Sc2InGaO6 (R3) by GGA-PBE => B0 170 GPa
LaLuO3 (P3m1), +1.6% uniaxial strain along [0001] by GGA-PBE => lowest optical-branch frequency at the BZ center (negative for an imaginary mode) 91.51 cm-1, ε∞ (isotropic average) 4.476
AgZn3B (P6/mmm), at 6 GPa by GGA-PBE => N(E) within ~0.2 eV of EF 0.196 states/eV per atom
Pb2CaMoO6 (Fm-3m) by GGA-PBE (remark: without LO-TO splitting) => highest Γ-point phonon frequency 806 cm-1
fcc Ru by r²SCAN => elastic stiffness constant C44 252.8 GPa, Voigt-Reuss-Hill Poisson ratio ν_VRH 0.260, polycrystalline longitudinal sound velocity 6.891 km s⁻¹, speed of sound (shear waves, polycrystal) 3.922 km s⁻¹, ΘD (elastic) 544.3 K; vs measured: Ru (P63/mmc): longitudinal speed of sound 6728 m/s (polycrystal, 293 K), Debye temperature 555 K (compiled low-temperature limit); Ru (hcp, P63/mmc): Poisson's ratio 0.25 (298 K, annealed), transverse speed of sound 3740 m/s, or 3.74 km/s
GeC (P63/mmc) by r2SCAN+D3(BJ) (remark: doubtful) => lowest optical-branch frequency at the BZ center (negative for an imaginary mode) 51.27 cm-1
B2 AuZn (Pm-3m) by GGA-PBEsol => N(E) within ~0.2 eV of EF 0.237 states/eV per atom, average vF 14.55 10⁵ m/s, unscreened plasma energy averaged over polarisation directions 9.497 eV, ρ × λ (directional average) 8.155 10⁻¹⁶ Ω m²
Mo6NiSe8 (R-3) by DFT-LDA (remark: doubtful: it includes the strain energy of another functional's geometry) => ΔHf -0.4 eV atom⁻¹
CsCl-type RuAl, -2.4% uniaxial strain along [110] by GGA-PBEsol (remark: without LO-TO splitting) => highest Γ-point phonon frequency 345 cm-1
Lu2TaNbO8 (C2) by r²SCAN (remark: doubtful: it includes the strain energy of another functional's geometry) => ΔHf -3.5 eV atom⁻¹
Cs2CdSe2O6 (R-3m) by PET-MAD-S 1.6 (machine-learned potential) => volume per atom 19 Å³/atom; vs measured: volume 18.52 Å³/atom (298 K, diffraction)
Zr2MoN3 (P-3m1), on the lattice of Ti2MoN3 by GGA-PBE => N(E) within ~0.2 eV of EF 0.369 states/eV per atom
6H-SiC (P63mc), -2% biaxial strain in the (0001) plane by GFN1-xTB (tight binding) => orientationally averaged effective hole mass (harmonic average) 1.029 m₀, E(ε) − E(0) 14.38 meV atom⁻¹, average in-plane stress (tensile positive) -10.52 GPa; vs measured: unstrained SiC (6H, P63mc): hole mass 1 m_e (single overall value)
Zr2VRu3Si3 (Amm2), -4.5% uniaxial strain along [100] by GGA-PBEsol => N(E) within ~0.2 eV of EF 0.803 states/eV per atom, spin polarisation near the Fermi level 3.30 %, E(ε) − E(0) 14.43 meV atom⁻¹, uniaxial stress (+ tensile, − compressive) -6.385 GPa
orthorhombic MgSiN2 (Pna21), +2% biaxial strain in the (010) plane by GGA-PBEsol => εs 9; vs measured: unstrained MgSiN2 (Pna21): static permittivity 10 (powder)
SnGe3S4 (C2/m) by r²SCAN => theoretical energy gap 0.0 eV; vs measured: Ge0.75Sn0.25S (Pnma): band gap 1.4 eV (nanostructure, diffuse reflectance)